{"compound": "ZrIr", "space_group": "Cmcm", "method": "DFT (PBE)", "V/N [Å³/atom]": 18.5, "measured": "ZrIr (Pm-3m): volume 18.26 Å³/atom (diffraction)"}
{"compound": "CdI2-type magnesium dibromide", "method": "vdW-DF3-opt2", "E_form [eV/atom]": -1.54, "measured": "formation enthalpy -517.4 kJ/mol (C6, trigonal, 298 K)"}
{"compound": "K4Ta3NbO12", "space_group": "Im-3m", "method": "DFT (r2SCAN)", "net magnetic moment μ [μ_B/atom]": 0.00}
{"compound": "K4CuAlTe4", "space_group": "I222", "method": "r2SCAN+rVV10", "V/N [Å³/atom]": 34.3}